crystal  symmetry  case  functional  atomic volume [Å3/atom]  measured
NiAs-type molybdenum mononitride  No. 194  -  optB88-vdW  10.3  MoN (P63mc): volume 10.01 Å³/atom (diffraction)
paraelectric lithium niobate  -  under uniaxial strain of +2% in the [1-100] direction  DFT-PBEsol  10.7  unstrained LiNbO3 (R-3c): volume 10.29 Å³/atom (diffraction)
Co2NiAl  No. 139  -  PET-OMat-S (machine-learned potential)  11.3  -
Pt3Zn3AlSn  No. 38  under 6 GPa pressure  DFT-PBE  15.3  -